Calculated properties

At the r2SCAN+rVV10 level, the (100) surface of rock-salt PbSe [Fm-3m] shows an IP of 4.59 eV. According to optB86b-vdW, BaCaSn [Pnma] has a calculated density of 4.44 g/cm³ and a decomposition energy (negative if stable) of -46 meV/atom. As measured, O4SiSr2 (P21/c) has a refractive index of 1.756 (at 589 nm, greatest principal value, immersion). At the r2SCAN, of the electrons alone, at long wavelengths level, monoclinic O4SiSr2 shows a n_max − n_min of 0.028 and an index of refraction (n) of 1.753. According to r2SCAN+U, O7Si2Ti2 [C2/m] has a V/N of 11.1 Å³ per atom. At the HSE level, HfZrSeS5 [Pm] shows a calculated smallest direct gap of 1.88 eV. According to r2SCAN+rVV10, InNaS2 [R-3m] has a bulk modulus of 56 GPa. At the AMSET (on r2SCAN's bands) level, Li4Bi2O5 [P-1] shows an electron drift mobility in the photodiode of 6.8 cm2/V·s and a μp in the photodiode of 5.7 cm2/V·s. At the r²SCAN level, AsCu3SSe3 [Cm] shows a r²SCAN fraction of the positive part of CTE(300 K) compensated by modes with γi < 0 of 8 %, a fully quasi-harmonic mean linear thermal expansivity at T = 300 K computed with r2SCAN of 12.9 10⁻⁶/K and an adiabatic temperature rise per unit pressure at 300 K from r2SCAN of 5.63 K/GPa. At the Meep, on r2SCAN+rVV10 level, LuBiSe2 [R-3m] shows a polarization extinction ratio (PER) of the wire grid at 248 nm of 16.3 dB and a transmission of the wire grid at 248 nm of 41 %. According to Boltzmann equation in r2SCAN, O6PbSnTe [P-31c] has a wave-like tunneling fraction of the lattice thermal conductivity at 300 K from the Boltzmann transport equation with r2SCAN of 5.97 %, a ratio of maximum to minimum directional lattice thermal conductivity at 300 K from the Boltzmann transport equation with the r2SCAN functional of 2.25, a lattice thermal conductivity along the least conductive direction at 300 K (BTE, r2SCAN) of 2.12 W/(m·K), a r2SCAN Boltzmann-equation mean phonon linewidth relative to frequency at 300 K of 1.29 % and a lattice thermal conductivity (κxx + κyy + κzz)/3 at 300 K in r2SCAN of 3.88 W/(m·K). According to HSE, In2Si2O7 [C2/m] has a calculated bandgap of 4.75 eV. According to r²SCAN, Zr5CrSb2 [I4/mcm] has a site magnetic moment (max.) of 2.83 Bohr magnetons, a net magnetization of 0.00 T, a modulus of the electron spin polarization P(EF) of 0.00 % and an energy advantage of parallel spin alignment over the best alternative arrangement of -78 meV per magnetic atom. At the r²SCAN level, Be2O5Sr3 [P21/c] shows a calculated density of 4.31 g/cm³, a decomposition energy (negative if stable) of 1 meV/atom and an E_coh per atom of 5.69 eV/atom. At the HSE06, intrinsic part, bands filled at 300 K level, Ca3Pt4Y [Pm] shows an intrinsic spin Hall conductivity calculated with HSE06 of 136 ħ/e S/cm and an unconventional spin Hall conductivity (HSE06, spin polarisation along the spin flow) of 254 ħ/e S/cm. According to r²SCAN, CSSc2 [P63/mmc] has a calculated density of 3.62 g/cm³, a decomposition energy (negative if stable) of 7 meV/atom, an E_coh per atom of 6.20 eV/atom and a D(EF) of 0.02 per eV per atom. According to r²SCAN, B2 AlIr has a magnetic moment per atom of 0.00 Bohr magnetons per atom. According to r²SCAN, Sr3Ge2N2 [P21/m] has a bulk modulus of 55 GPa. At the r²SCAN level, PdPt4 [I4/m] shows an E_f of -0.02 eV/atom. At the r2SCAN+rVV10 level, OSc4 [I41/amd] shows a calculated density of 3.38 g/cm³, a decomposition energy (negative if stable) of 76 meV/atom, an E_coh per atom of 5.18 eV/atom and a D(EF) of 0.50 per eV per atom. According to HSE, CaO13Si3Y4 [P63] (temperature: 300) has a highest principal lattice thermal conductivity at 300 K from the Peierls–Boltzmann equation with the HSE06 hybrid functional of 1.79 W/(m·K), a κL,avg (300 K, isotopically pure, BTE, HSE06) of 1.55 W/(m·K), a four-phonon scattering rate normalized to the total rate for heat-carrying phonons at 300 K (BTE at the HSE06 level) of 13.7 %, a Λ at κ_cum/κL = 0.5 (HSE06 phonon BTE, 300 K) of 5.2 nm, a lattice contribution to the a-axis thermal conductivity at 300 K (HSE06 + BTE) of 1.42 W/(m·K) and a lattice contribution to the thermal conductivity along b at 300 K (Boltzmann transport, HSE06 hybrid functional) of 1.42 W/(m·K). According to r²SCAN, Ge6Ir2Pr3Sr [P6/mmm] (remark: 4f moments left out) has a magnetic moment per atom of 0.00 Bohr magnetons per atom. At the r2SCAN, for the best-conducting or the mean polarisation level, FeSiB [C2/m] (remark: above a zero of ε1 at 0.60 eV that is too damped to count) shows a ħω_p of the lowest plasmon (most conductive polarisation or polarisation average) of 23.16 eV. At the r²SCAN level, Cl6Li2U [P-31m] (remark: the magnetic order is undecided) shows a site magnetic moment (max.) of 1.89 Bohr magnetons, a net magnetization of 0.11 T and an energy advantage of parallel spin alignment over the best alternative arrangement of 0.0 meV per magnetic atom. According to r2SCAN's bands fitted to HSE06's (with spin-orbit coupling), CaNb2O6 [Pbcn] has a HSE06 band gap of the underlying bands, including spin–orbit coupling of 5.33 eV. According to HSE, CsFO2S [Pnma] has an E_f of -1.84 eV/atom. At the r²SCAN level, OPdY3 [Cmcm] (remark: without scattering by electrons; metallic, and in good metals electrons carry most of the heat; the lattice part leaves out scattering by electrons, so may be too high) shows an aa component of the lattice thermal conductivity tensor at 300 K (BTE with r2SCAN force constants) of 2.60 W/(m·K), a κL along b at 300 K (r2SCAN, phonon BTE) of 1.69 W/(m·K), a κL along c at 300 K (r2SCAN-BTE) of 2.01 W/(m·K), a r2SCAN-BTE orientationally averaged lattice thermal conductivity at 300 K in the isotopically pure limit of 2.11 W/(m·K) and a largest principal value of the r2SCAN BTE lattice thermal conductivity tensor at 300 K of 2.60 W/(m·K). At the r2SCAN's bands fitted to HSE06's (with spin-orbit coupling) level, ZnGeAsP [I212121] (temperature: 600, bands: hse06, doping: 19) shows a HSE06+SOC band gap of the bands used (negative for band overlap) of 1.59 eV. At the r²SCAN level, HfZr7(11-21) [P-6m2] shows a surface energy γ of 1.90 J m-2. According to r2SCAN+rVV10, BaLaO(102) [P4/nmm] has a workfunction of 2.66 eV. According to r²SCAN, Nb2O7Sr2 [C2/m] has a bulk modulus of 80 GPa. At the PBEsol, with the gap widened to HSE06's level, CsErO2 [P63/mmc] (remark: 4f levels left out) shows an electronic dielectric constant with a scissor shift to the HSE06 band gap of 3.8 and a static dielectric constant with the band gap corrected to the HSE06 value of 21.6. According to HSE, GaO4ScZn [P4322] has a calculated smallest direct gap of 5.12 eV and a calculated E_gap with SO coupling of 5.09 eV.